DFT results

| Compound | Symmetry | System | Theory | Remark | Result | observed |
|---|---|---|---|---|---|---|
| ordered Mg0.25Hg0.25Zn0.5S | R3m, #160 | biaxially strained by -1.2% in the (0001) plane | r2SCAN+D4 | - | strain energy 2.334 meV per atom; average of the two in-plane principal stresses (tension taken as positive) -1.459 GPa | - |
| KGaSnS4 | I-4, #82 | - | GGA-PBEsol | - | electron band mass 0.45 m0 | - |
| PbSn3S4 | Cmmm | - | r²SCAN | - | volume per atom 25.0 Å³/atom | - |
| CaLaAgTe3 | P21/m | - | r²SCAN | - | ΔHf -1.45 eV atom⁻¹ | - |
| BaCuBiTe3 | P2_1/m, #11 | - | GGA-PBEsol | - | lowest optical-branch frequency at the BZ center (negative for an imaginary mode) 27.34 1/cm; κl,avg (300 K) 0.748 W/m-K; isotopically pure lattice thermal conductivity κ_pure at 300 K, averaged over x, y and z 0.750 W/m-K | - |
| Sr6STeSe4 | C2/m, #12 | constrained to the Ba6STeSe4 lattice | HSE | - | calculated minimum direct band gap 3.043 eV | - |
| ordered CdS0.6Te0.4 | I-4m2, #119 | - | HSE | - | calculated minimum direct band gap 1.325 eV | - |
| SrNiAuCd | R3m | - | HSE12 | - | calculated VBM–CBM gap 0.00 eV | - |
| HInO2 | R3m, #160 | - | HSE | - | calculated minimum direct band gap 3.928 eV | HInO2 (Pmn21): optical gap = 3.7 eV (at an unstated temperature, by diffuse reflectance, on a powder) |
| ordered In0.5Al0.5S | C2/c, #15 | - | HSE | - | ΔHf -0.91 eV atom⁻¹ | - |
| V8Pd | I4/mmm, #139 | pressure: 1.5 GPa | GGA-PBEsol | without LO-TO splitting | highest Γ-point phonon frequency 335 1/cm | - |
| BaPtGa3 | I4mm | - | HSE | - | ΔHf -0.70 eV atom⁻¹ | - |
| Y3LiNiCuAl3 | P-6, #174 | - | HSE | doubtful: it includes the strain energy of another functional's geometry | ΔHf -0.45 eV atom⁻¹ | - |
| MgCd5S3Se3 | P3m1, #156 | - | PET-MAD-S 1.6+D3(BJ) (machine-learned potential) | - | volume per atom 26.2 Å³/atom | - |
| TlInCl4Br2 | P1, #1 | - | vdW-DF-cx | - | volume per atom 29.2 Å³/atom | - |
| Zn2Sb2O7 | C2/m, #12 | - | r²SCAN | - | lowest optical-branch frequency at the BZ center (negative for an imaginary mode) 57.73 1/cm; mean electronic dielectric constant ε∞ 3.594; long-wavelength refractive index n∞ averaged over polarisation directions 1.896 | - |